DFT results

With optPBE-vdW, we obtain for BaSe2O6 (R3) a ΔH_f of -1.20 eV atom⁻¹.
With LDA, we obtain for NBrCl (P-1) a computed direct gap E_g,dir of 1.875 eV.
With HSE06, we obtain for LiHfNO (Pmmn) (on the lattice of LiTiNO) a computed energy gap of 2.25 eV.
Calculations on SrPtGaSn2 (Fmm2) with PBEsol yield a density of states within about 0.4 eV of the Fermi energy of 0.338 states/eV per atom and a highest phonon frequency at q = 0 for the cell used in the calculation of 221.9 cm-1.
With LDA, we obtain for HfRuRhIn (F-43m) a volume of 15.9 Å3/atom.
Calculations on ZnGaAlS2O2 (C2) with PBEsol yield a wavenumber of the lowest-lying optical phonon at the Brillouin zone centre (negative if imaginary) of 106.0 cm-1.
Calculations on LaYAuZn (P4mm) with r2SCAN yield a (ρλ)_ab of 12.69 10⁻¹⁶ Ω m² and a ρλ along the c-axis of 25.67 10⁻¹⁶ Ω m².
With HSE06, we obtain for ScPtCoIn (F-43m) a volume of 16.9 Å3/atom.
With PBEsol, we obtain for Ca3AlO (Pm-3m) (-1% uniaxial strain along [110]) (remark: doubtful: the k-mesh, or the interpolation on it, may be too coarse; without LO-TO splitting) a highest optical phonon frequency at Γ of 289 cm-1.
Calculations on KBeSb (P6_3/mmc) with PET-OMat-S (machine-learned potential) yield a volume of 28.1 Å3/atom.
Calculations on MoSi2-type Ti2Pd (I4/mmm) (-1.5% biaxial strain in the (100) plane) with r2SCAN+D3(BJ) yield a volume of 15.4 Å3/atom. In experiments on unstrained Ti2Pd (I4/mmm), the volume is 16.00 Å³/atom (diffraction).
Calculations on Ti3MnFe2 (P4/mmm) (at 2 GPa) with LDA yield a net spin moment of 0.00 Bohr magnetons per atom.